Li$_2$Zr$_3$N$_4$ (0001) (space group P-3m1, no. 164) by r²SCAN => vacuum work function 2.5 eV
TaNi2Cu (space group C2/m), (001) surface by RPBE => RPBE-calculated hydrogen adsorption energy ΔE_H* -0.14 eV, ΔE_OH* (RPBE) 0.23 eV, RPBE adsorption energy difference ΔE_H − ΔE_OH -0.37 eV
silver(I) sulfide (space group Cmcm, no. 63) by HSE => enthalpy of formation -0.1 eV per atom; vs measured: Ag2S (α, orthorhombic, P21/c): formation enthalpy = -32.6 kJ/mol, or -0.113 eV/atom (298 K)
SiO2 (space group P212121), (013) surface by r²SCAN => surface formation energy 2.0 J/m²; vs measured: SiO2 (amorphous): mean surface energy = 0.259 J/m² (296 K, surface in air, HF solution calorimetry)
WIr (010) (space group Pnma, no. 62) by r²SCAN (remark: on (010), with the saddle 0.29 eV below the gas) => r²SCAN barrier height E$_b$ for dissociative chemisorption of gaseous H$_2$O 0.00 eV
AgIn3P2Te2 (space group P-4m2) by HSE06+D3 => enthalpy of formation -0.3 eV per atom
Ag$_2$MgGeTe$_4$ (001) (space group I-42m, no. 121) by r²SCAN+rVV10 (remark: may be polar) => surface formation energy 0.8 J/m²
tetragonal calcium titanium oxide (310) (space group I4/mcm, no. 140) by r²SCAN => surface formation energy 1.3 J/m²
Si$_2$Te (space group Cmcm, no. 63) by r²SCAN+D4 => bulk modulus B$_0$ 35 GPa
triclinic GdGe16PTe30 (space group P1) by r²SCAN+rVV10 => G 10 GPa, E-modulus 26 GPa
LaMg$_2$Ni$_9$ (space group R-3m, no. 166) by r²SCAN => enthalpy of formation -0.2 eV per atom
Ag2BeSiSe4 (space group I-4) by HSE => calculated band gap 2.5 eV
Na5Cu3Ti4O12 (space group C2/m) by r²SCAN => average volume per atom 11 Å3/atom
Fe3Co3B2Sb (space group P42/mcm) by GGA-PBEsol => enthalpy of formation -0.2 eV per atom
Mg$_4$Pd$_5$Sb$_4$ (space group P-43m, no. 215) by r²SCAN+rVV10 => average volume per atom 19 Å3/atom
SmPS$_4$ (space group I4$_1$/acd, no. 142) by r²SCAN => D$_{calc}$ 3.61 g/cm^3, E$_{hull}$ (compound itself excluded from the hull) -118 meV/atom
SrCaLaTaO$_6$ (102) (space group P2$_1$, no. 4) by r²SCAN => surface formation energy 1.3 J/m²
copper(II) telluride (space group P-3m1, no. 164) by r²SCAN+D4 => bulk modulus B$_0$ 31 GPa
Sm$_3$Cu$_3$Sb$_4$ (space group I-43d, no. 220) by r²SCAN+rVV10 => enthalpy of formation -0.9 eV per atom
K2Ti2O3Se2 (space group C2/m) by HSE => magnetization M 0.0 μ_B/atom
TlBaI3 (space group Pnma) by an estimate of Ce³⁺'s light (r²SCAN+U ΔSCF and a learned potential's force constants, scaled to measurement) => estimated Ce³⁺ 5d→4f emission energy 3.19 eV
diarsenic pentoxide (space group Pnma, no. 62) by r²SCAN => average volume per atom 12 Å3/atom; vs measured: As2O5 (P212121): volume = 12.07 Å³/atom (diffraction)
Re$_3$Ir (space group P6$_3$/mmc, no. 194) by r²SCAN => bulk modulus B$_0$ 386 GPa
CaCo$_2$Si$_2$ (space group I4/mmm, no. 139), spin-restricted by r²SCAN => calculated band gap 0.0 eV
Pd$_7$Te$_2$ (space group R-3, no. 148) by DFT-LDA => magnetization M 0.0 μ_B/atom
Dy$_5$Ga$_3$O$_{12}$ (space group Ia-3d, no. 230) by r²SCAN => average volume per atom 13 Å3/atom
CdNiHf$_2$O$_7$ (101) (space group Cmcm, no. 63) by r²SCAN (remark: a learned potential puts a cut that couldn't be used 0.13 J/m² lower) => semilocal ionisation potential IP = E$_{vac}$ − E$_V$ 7.16 eV, E$_{vac}$ − E$_{CBM}$ (semilocal DFT) 6.21 eV
Rb$_2$NaNbF$_6$ (space group P2$_1$/c, no. 14) by HSE => calculated band gap 2.3 eV
Ba5In3HfTa3O18 (space group P21/m) by r²SCAN => enthalpy of formation -3.0 eV per atom
IrAlGe (110) (space group F-43m, no. 216) by r²SCAN => surface formation energy 1.3 J/m²
TiMoN$_2$ (space group R-3m, no. 166) by r²SCAN => calculated band gap 0.0 eV
Ti3O5 (space group C2/m) by r²SCAN+U => enthalpy of formation -3.2 eV per atom; vs measured: formation enthalpy = -2459.4 kJ/mol, or -3.1862 eV/atom (298 K)